PBEsol run on Hf2Pd (I4/mmm), (110) surface, 6.9 Å film finished: vacuum work function = 3.95 eV
LDA run on Br3ClCuMg (Cm), nanosheet, 1 layer thick (remark: doubtful) finished: vacuum work function = 6.73 eV
RPBE run on CdMn2Si (P4/mmm), (110) facet, 5.8 Å thick film finished: vacuum work function = 3.92 eV
r2SCAN run on hexagonal FeTe, (11-20) facet, 4.0 Å thick film (remark: doubtful) finished: vacuum work function = 4.71 eV [observed: FeTe (P4/nmm): work function = 4.43 eV (film, 10 layers, (001) face, UPS)]